Al4 In2 S2 Se3 Te1, freestanding sheet; GGA-PBEsol (remark: doubtful); ionization potential (IP) 6.00 eV
trigonal Pb2 S1 Se2 Sn1 (P3m1), (112̄0) surface plane, 8.6 Å film; PW91; ionization potential (IP) 4.54 eV
SnPbS2, (110) film, about 12 Å thick ({100} on the underlying cubic axes); rev-vdW-DF2; ionization potential (IP) 4.34 eV
tetragonal Li3 P1 S4 (I4̄2m), (100) surface plane, 5.6 Å film; LDA; ionization potential (IP) 5.60 eV
tetragonal Au1 I1 (P4₂/ncm), freestanding sheet, 1 layer; rVV10; ionization potential (IP) 4.92 eV
β-Sn₃N₄ (P6₃/m), (0001) surface plane, 6.9 Å film; r²SCAN; ionization potential (IP) 5.35 eV [experiment: Sn3N4 (Fd-3m): ionisation energy = 5.9 eV (film)]
monoclinic Pb4 S1 Se2 Te1 (Cm), freestanding sheet, 2 layers; LDA (remark: doubtful); ionization potential (IP) 4.63 eV
tetragonal ordered Ga₀.₂Al₀.₈As (I4̄), (100) surface plane, 9.0 Å film; GGA-PBEsol; ionization potential (IP) 4.93 eV
CdHgSTe (P3m1), (11-20) surface, 4.3 Å film; LDA; ionization potential (IP) 5.72 eV
orthorhombic Hf1 O2 (Pca2₁), (100) surface plane, 5.2 Å film; HSE06@PBE; ionization potential (IP) 8.66 eV
Pb4SnSe5 (I4/mmm), (100) surface, 8.6 Å film; vdW-DF-cx; ionization potential (IP) 4.49 eV
SrCd2As2 (P-3m1), (0001) surface, 14.7 Å film; HSEsol; ionization potential (IP) 4.57 eV
BiSbSe3, sheet; GGA-PBE; ionization potential (IP) 5.74 eV
α-PbO2-type SnO₂ (Pbcn), (010) surface plane, 11.7 Å film; revPBE+D3(BJ); ionization potential (IP) 7.09 eV [experiment: SnO2 (rutile, P42/mnm): ionisation energy = 8.5 eV]
trigonal Ge2 Sc2 Se5 (P3̄m1), freestanding sheet, 1 layer; HSE06; ionization potential (IP) 6.09 eV
tetragonal O4 V1 Y1 (I4₁/amd), (110) surface plane, 7.5 Å film; GGA-PBEsol; ionization potential (IP) 7.50 eV